DFT results

formula, symmetry, system, theory, remark, volume [Å³/atom], lab value
Fe4Pt3Pd, #47, -, EAM (force field), -, 12.9, -
Ni2AsI, #160, -, r2SCAN+rVV10, -, 20.1, -
Y2Co6Al3B, #187, -, HSE, doubtful, 14.7, -
Co4CuSe8, #216, -, PET-OMat-S (machine-learned potential), -, 19.0, -
Pt4SSe6Te, #156, -, r2SCAN+D3(BJ), -, 21.1, -
Mg2Ge2Sb3P, C2, -, GGA-PBEsol, -, 28.5, -
RbScGaF7, #38, -, SevenNet-l3i5+D3(BJ) (machine-learned potential), -, 13.8, -
LiInGeS4, #82, -, HSE, -, 24.1, -
Na4CuBr5, #160, -, r²SCAN, -, 31.4, -
Cd2ZnS2Se, #44, -, vdW-DF, -, 26.7, -
Zr4AuIn3, #123, -, HSE, -, 21.2, -
AgCO3, #167, +1% equibiaxial strain in (0001), CHGNet 0.3.0 (machine-learned potential), -, 12.1, -
chalcopyrite copper gallium telluride, -, under uniaxial strain of +1% in the [110] direction, HSE, -, 27.8, -
PtAu2AgIn2, #160, at a pressure of 3 GPa, SevenNet-0 (machine-learned potential), -, 21.4, -
Sc3Sb2Te, #12, ordered variant in Immm, r²SCAN, -, 25.6, -
MgIr2Ga2, P4/mbm, at 1.5 GPa, r²SCAN, -, 15.0, -
Cu2ZnGeS4, Fmm2, -, r²SCAN, -, 18.5, -
Cu2Au3Ge, #65, -, r²SCAN, -, 15.5, -
zinc metasilicate, #161, -, vdW-DF, -, 8.9, ZnSiO3 (C2/c): volume = 11.05 Å³/atom (diffraction)
Pb2Sn2ZnS5, #160, -, MACE-MPA-0 (machine-learned potential), doubtful: it relaxed to a cell whose proportions differ from the given one's by over 8%, 25.4, -
NbRu8, #139, -, GFN1-xTB (tight binding), -, 14.3, -
Ga5Al3Se5S3, #156, under uniaxial strain of +0.75% in the [1-100] direction, SevenNet-l3i5+D3(BJ) (machine-learned potential), -, 23.5, -
Ta2WGe2, #127, -3% equibiaxial strain in (001), r²SCAN, -, 15.6, -
Ti4MoGeSi2, #44, +1.2% equibiaxial strain in (001), r²SCAN, -, 15.2, -